[DFT (LDA)] CuInTe2 in R3m, neutral Te-on-In antisite, 28-atom cell: density of states within about 0.4 eV of the Fermi energy = 0.276 states/eV per atom
[LDA+U+SOC] cubic Cr2CuO4: density of states within about 0.4 eV of the Fermi energy = 0.427 states/eV per atom, highest spin moment of any atom = 2.799 μ_B, largest orbital moment magnitude on any atom = 0.133 μ_B; vs experimental value: Cr2CuO4 (Fddd): ordered moment 2.61 μB (for Cr, 2 K, neutron powder diffraction)
[MS2] Z-phase CrNNb, vanadium dopant on a niobium site, x_V = 25%: density of states within about 0.4 eV of the Fermi energy = 0.426 states/eV per atom
[DFT-PBEsol] AuCa2NNi in P4/mmm, neutral calcium vacancy (V_{Ca}), periodic cell with 30 atoms: density of states within about 0.4 eV of the Fermi energy = 0.463 states/eV per atom
[TM] Al4CuPt in C2/m: density of states within about 0.4 eV of the Fermi energy = 0.345 states/eV per atom
[TPSS] Al2LaSiZn in I4mm: density of states within about 0.4 eV of the Fermi energy = 0.447 states/eV per atom
[HSE12s] Pt2W in Immm, zirconium dopant on a tungsten site (Zr_{W}), 1-in-9 replacement: density of states within about 0.4 eV of the Fermi energy = 0.391 states/eV per atom
[OFR2] CuS4Sn2 in I41/amd, silver dopant on a copper site (Ag_{Cu}), 1-in-4 replacement: density of states within about 0.4 eV of the Fermi energy = 0.398 states/eV per atom
[DFT-r2SCAN] Zr2Ti2VC5 in R-3m: density of states within about 0.4 eV of the Fermi energy = 0.242 states/eV per atom
[DFT-PBEsol] Ag2Al9FeTi4 in Cm, distant dopant pair: density of states within about 0.4 eV of the Fermi energy = 0.543 states/eV per atom, degree of spin polarisation around EF = -10.63 %, M_tot per cell = 3.572 μ_B, highest spin moment of any atom = 2.035 μ_B
[MS0] Cu2PS4 in I-42m, selenium dopant on a phosphorus site (Se_{P}), 1-in-8 replacement: density of states within about 0.4 eV of the Fermi energy = 0.700 states/eV per atom
[DFT-PBEsol] SiZr2 in P31m, aluminum dopant on a silicon site (Al_{Si}) (site 1 of 2), 1-in-9 replacement: density of states within about 0.4 eV of the Fermi energy = 0.895 states/eV per atom
[DFT-HSE06] HfZrAl in P63/mmc: density of states within about 0.4 eV of the Fermi energy = 0.697 states/eV per atom, isotropic shear modulus μ (Hill approximation) = 63.35 GPa, Hill-averaged Young's modulus = 160.1 GPa, elastic modulus C11 = 199.6 GPa, elastic modulus C12 = 101.7 GPa, elastic modulus C13 = 53.82 GPa
[DFT-PBEsol] Ca6Se8Y in I4/mmm, hafnium dopant on a calcium site (Hf_{Ca}), 1-in-12 replacement: density of states within about 0.4 eV of the Fermi energy = 0.006 states/eV per atom
[DFT-r2SCAN] NbIr in P4/mmm: density of states within about 0.4 eV of the Fermi energy = 0.787 states/eV per atom
[DFT-PBEsol] Hf4NiSi in I422, manganese dopant on a nickel site (Mn_{Ni}), 1-in-4 replacement (remark: doubtful: the average over energy may be far from the value at the Fermi level itself, and can even change the other way): density of states within about 0.4 eV of the Fermi energy = 1.042 states/eV per atom
[GAM] PdPtSi4 in Fdd2 (remark: doubtful: it relaxed to a cell whose proportions differ from the given one's by over 8%): density of states within about 0.4 eV of the Fermi energy = 0.307 states/eV per atom
[DFT-HSE06] Al2Cu2Pt in P3m1, neutral copper-on-aluminum antisite (Cu_{Al}) (9-fold site), periodic cell with 30 atoms: density of states within about 0.4 eV of the Fermi energy = 0.295 states/eV per atom
[DFT-PBEsol] Ta6WMo5 in Immm, Sc substituting for Ta (next to 7 Mo and 1 W), 8.33% Sc: density of states within about 0.4 eV of the Fermi energy = 0.863 states/eV per atom
[rev-vdW-DF2] Cu3Sn in P63/mmc, arsenic dopant on a copper site (As_{Cu}), 1-in-18 replacement: density of states within about 0.4 eV of the Fermi energy = 0.286 states/eV per atom
[HSE12] NiRhTa6 in Pm-3: density of states within about 0.4 eV of the Fermi energy = 0.477 states/eV per atom
[rev-vdW-DF2] C3Hf2Ta2 in P-1, neutral tantalum-on-hafnium antisite (Ta_{Hf}), periodic cell with 35 atoms: density of states within about 0.4 eV of the Fermi energy = 0.294 states/eV per atom
[DFT-r2SCAN] anti-CdCl2-type CY2: density of states within about 0.4 eV of the Fermi energy = 0.693 states/eV per atom
[DFT-PBEsol] Sr5Bi3 in P63/mcm, Ca substituting for Sr (3-fold site), 1 in 20: density of states within about 0.4 eV of the Fermi energy = 0.323 states/eV per atom